DFT results

| compound | symmetry | functional | atomic volume [Å³ per atom] | experimental value |
|---|---|---|---|---|
| Ni5Tl2Ga | I4/mmm | DFT-r2SCAN | 16 | - |
| Mg2Ni9O13 | Cm, monoclinic | DFT-r2SCAN | 9 | - |
| Ti3Os4Ge | Im-3m | DFT-PBEsol | 14 | - |
| Ir2B | P63/mmc, hexagonal | DFT-r2SCAN | 12 | - |
| Ba2GdO3F | P4/nmm | DFT-r2SCAN | 19 | - |
| Mg3Rh2Pd2Bi | P4/nmm | DFT-r2SCAN | 18 | - |
| Y2BeS4 | Pnma, orthorhombic | DFT-r2SCAN | 23 | - |
| W3SeF16 | P-1, triclinic | r2SCAN+rVV10 | 15 | - |
| Ni4Ga3Si | R3 | DFT-r2SCAN | 12 | - |
| Lu8Si4O19(O2) | P1, triclinic | DFT-r2SCAN | 13 | - |
| Zr2Ta2W3O2 | I4/mmm | r2SCAN+rVV10 | 15 | - |
| Ba12MoSn4P10Cl | P1, triclinic | r2SCAN+rVV10 | 32 | - |
| Rb2TiO3 | P-1, triclinic | DFT-r2SCAN | 20 | - |
| Cs3VO3(O2) | Cm, monoclinic | DFT-r2SCAN | 22 | - |
| Si41C39 | P-4, tetragonal | DFT-r2SCAN | 11 | - |
| EuB2O4 | C2/c, monoclinic | DFT-r2SCAN | 11 | EuB2O4 (Pbcn): volume 12.34 Å³/atom (diffraction) |
| Mg2NiZn3 | R-3m, rhombohedral | DFT-HSE06 | 15 | - |
| CuGa4As3Te2 | I-4m2 | r2SCAN+rVV10 | 24 | - |
| CsCl-type TlBr | Pm-3m, cubic | r2SCAN+rVV10 | 31 | volume 31.52 Å³/atom (diffraction) |
| Bi8Se | P-3m1, trigonal | r2SCAN+D4 | 33 | - |
| GdRhO3 | Pnma | BEEF-vdW | 12 | - |
| BeSiAs2 | Pmc21, orthorhombic | DFT-r2SCAN | 19 | - |
| Li3Ga4SbTe6 | R3 | DFT-r2SCAN | 30 | - |
| K8Mg8IrBi7 | P4mm, tetragonal | r2SCAN+rVV10 | 32 | - |
| AgPd7O12 | P2/m, monoclinic | r2SCAN+U | 11 | - |
| NaAgSiS3 | Cc, monoclinic | r2SCAN+rVV10 | 22 | - |
| HfTe2 | R-3m, rhombohedral | r2SCAN+rVV10 | 32 | - |
| Cu15Sb4BTe20 | I-4, tetragonal | DFT-r2SCAN | 27 | - |
| YBiSc2(BO3)4 | P1, triclinic | DFT-r2SCAN | 11 | - |
| chalcopyrite ZnSiAs2 | - | DFT-r2SCAN | 21 | - |
| W3N4 | I-43d, cubic | DFT-HSE06 | 9 | W3N4 (Pm-3m): volume 10.01 Å³/atom (diffraction) |
| Ti5CN3 | P1, triclinic | DFT-r2SCAN | 11 | - |